Calculated properties

Q: What does optB88-vdW give for hexagonal Hf2Mn3Ga [P6_3/mmc]?
A: The average DOS within approximately ±0.4 eV of the Fermi level is 1.012 states/eV per atom.

Task: estimate the r2SCAN+rVV10 result for Mo substituting for P in monazite-type BiPO4 [P2_1/c] (sublattice concentration 1/4).
Answer: net μ_spin per cell 1 μ_B

Q: What does r2SCAN meta-GGA give for Co substituting for Ir in IrO2 [P42/mnm] (12.5% Co)?
A: The average DOS within approximately ±0.4 eV of the Fermi level is 0.463 states/eV per atom.

Task: estimate the r2SCAN meta-GGA result for the (1 0 0) orthorhombic Ba2MgBi2 surface [Cmc2_1] (thickness t = 9.9 Å).
Answer: calculated band gap 0.70 eV

Q: What does MS0 give for a sheet of Re2SSe3 [P-1] (1 layer) (remark: doubtful: it includes the strain energy of another functional's geometry)?
A: The E_f is -0.38 eV per atom.

Task: estimate the BLYP result for P substituting for S (site 5 of 5) in monoclinic Cd8S5Te3 [Cm] (sublattice concentration 1/10).
Answer: calculated largest energy gap near the Fermi level 0.376 eV and calculated HOMO-LUMO gap 0.000 eV

Task: estimate the HSE06 hybrid DFT result for Si substituting for Al (next to 4 As) in triclinic In2AlPAs2 [P1] (sublattice concentration 1/4).
Answer: calculated HOMO-LUMO gap 0.000 eV

Q: What does SevenNet-l3i5 (machine-learned potential) give for rhombohedral CoPd2Ni4 [R3m]?
A: The average volume per atom is 12.3 Å³/atom.

Task: estimate the r2SCAN meta-GGA result for orthorhombic FeRu3Ga2 [Amm2].
Answer: calculated band gap 0.00 eV

Q: What does DFT (PBEsol) give for Mo substituting for Ti in L12 TiAl3 (sublattice concentration 1/8)?
A: The average DOS within approximately ±0.4 eV of the Fermi level is 0.594 states/eV per atom.

Task: estimate the HSE06 hybrid DFT result for La substituting for Ta in tetragonal TaMoN [P4/nmm] (doped with 25% lanthanum).
Answer: average DOS within approximately ±0.4 eV of the Fermi level 0.244 states/eV per atom

Q: What does r2SCAN+D3(BJ) give for neutral Pt on the Th site in hexagonal ThPtIn [P-62m] (27 atoms per supercell)?
A: The average DOS within approximately ±0.4 eV of the Fermi level is 0.523 states/eV per atom.

Q: What does DFT (PBEsol) give for hexagonal La3NiAl5 [P-62m]?
A: The bulk modulus K is 67 GPa.

Task: estimate the HSE06 hybrid DFT result for a neutral O interstitial in tetragonal Ba2CuTeO6 [I4/mmm] (30-atom simulation cell, with respect to the elemental phases) (remark: doubtful: it includes the strain energy of another functional's geometry).
Answer: E_form 1.97 eV

Task: estimate the HSE06+D3 result for a 2D sheet of monoclinic Hf3Zr2S9Te [Cm] (2-layer slab) (remark: doubtful).
Answer: ionization potential (IP) 5.70 eV

Task: estimate the SevenNet-0 (machine-learned potential) result for the (1 0 0) tetragonal RbAgI2 surface [I-4m2] (thickness t = 9.0 Å).
Answer: γ_surf 0.08 J/m^2

Task: estimate the DFT (PBEsol) result for tetragonal FeCu8 [I4/mmm] (remark: not the ground state).
Answer: average DOS within approximately ±0.2 eV of the Fermi level 0.659 states/eV per atom, spin polarisation of the electronic states near the Fermi level -55.18 % and largest on-site spin moment 2.659 μ_B

Task: estimate the r2SCAN meta-GGA result for NiMn [P2/m] (remark: doubtful: it relaxed to a cell whose proportions differ from the given one's by over 8%).
Answer: average volume per atom 12.5 Å³/atom
Experimentally, NiMn (P4/mmm) has a volume of 11.89 Å³/atom (diffraction).

Task: estimate the optB86b-vdW result for Cr2Se3 [P-31c] (remark: doubtful: the average over energy may be far from the value at the Fermi level itself, and can even change the other way).
Answer: spin polarisation of the electronic states near the Fermi level 70.18 %

Task: estimate the r2SCAN meta-GGA result for orthorhombic W5Ag [Cmmm].
Answer: average volume per atom 16.2 Å³/atom

Task: estimate the SCAN result for cubic AgRa2ReO6 [Fm-3m].
Answer: calculated band gap 1.26 eV

Task: estimate the r2SCAN meta-GGA result for tetragonal Sr2PdIn2Sn4 [I4/mmm].
Answer: E_f -0.46 eV per atom

Q: What does HSE06 hybrid DFT give for the (0 0 1) orthorhombic FeAl5 surface [Pmma] (thickness t = 20.8 Å)?
A: The calculated band gap is 0.00 eV.

Q: What does vdW-DF2 give for the (1 0 0) orthorhombic Sc3CAs surface [Cmcm] (thickness t = 3.5 Å) (remark: doubtful: it includes the strain energy of another functional's geometry)?
A: The γ_surf is 1.27 J/m^2.

Q: What does HSE06 hybrid DFT give for neutral Ga on the Al site (next to 4 N) in triclinic Ga6Al2N5As3 [P1] (32 atoms per supercell)?
A: The average DOS within approximately ±0.4 eV of the Fermi level is 0.028 states/eV per atom.

Q: What does SevenNet-0 (machine-learned potential) give for the (1 1 0) tetragonal Y2NiZn surface [P4/mmm] (thickness t = 12.1 Å)?
A: The γ_surf is 0.83 J/m^2.

Q: What does WC give for tetragonal Ru2Pt2NiAl5 [P4/mmm]?
A: The average DOS within approximately ±0.4 eV of the Fermi level is 0.404 states/eV per atom.

Task: estimate the HSE06 hybrid DFT result for hexagonal Mg6Y6PdPtAg2Al2 [P-6].
Answer: calculated band gap 0.00 eV

Task: estimate the r2SCAN meta-GGA result for monoclinic Rb3Lu2ScPo6 [C2/m].
Answer: bulk modulus K 28 GPa

Task: estimate the HSEsol result for the (001) surface of YAgSe2 [P-421m] (4.3 Å film).
Answer: EA 3.34 eV

Task: estimate the PBEsol+DMFT result for cubic Sr2TiTaO6 [Fm-3m].
Answer: max. long-lived d moment (PM state) 0.266 μ_B and largest instantaneous d-electron local moment 1.307 μ_B

Task: estimate the PET-OMat-S (machine-learned potential) result for the (1 0 0) perovskite InCrO3 surface (thickness t = 10.7 Å) (remark: not the ground state).
Answer: γ_surf 1.38 J/m^2